Calculated properties

cubic Rb2Se (biaxial ε∥ = -0.75%, (001) plane) was studied in MS2, where its cell volume per atom equals 42.9 Å³/atom. Experiment gives unstrained Rb2Se (Fm-3m) a volume of 42.97 Å³/atom (diffraction). Within DFT (r2SCAN), C1 Hf1 N2 Zr2 (space group P-3m1) is found to have a formation energy from the elements of -1.68 eV per atom. Within PBE+D3(BJ), antifluorite Li2S is found to have a calculated direct band gap of 4.367 eV. Within GFN1-xTB (tight binding), ordered Al0.25Ga0.75P (space group I-42m) is found to have a cell volume per atom of 22.2 Å³/atom.